Calculated properties

1. SnAgPtMn in No. 216: MACE-MPA-0 (machine-learned potential) (remark: without LO-TO splitting) highest zone-center phonon frequency 152 cm-1
2. alpha-cristobalite SiO2 in P41212, +2.4% uniaxial strain along [100]: PBEsol (remark: without LO-TO splitting) highest zone-center phonon frequency 1198 cm-1; vs lab value: unstrained SiO2 (P41212): highest zone-centre phonon = 1196 cm⁻¹ (powder, infrared spectroscopy)
3. zinc-blende BP in F-43m, -1.5% biaxial strain in the (001) plane: MACE-MPA-0 (machine-learned potential) (remark: without LO-TO splitting) highest zone-center phonon frequency 501 cm-1; vs lab value: unstrained BP (zinc blende, F-43m): highest zone-centre phonon = 794 cm⁻¹ (300 K, Raman scattering)
4. AlGaIn₂O₆ in No. 146: PBEsol (remark: without LO-TO splitting) highest zone-center phonon frequency 645 cm-1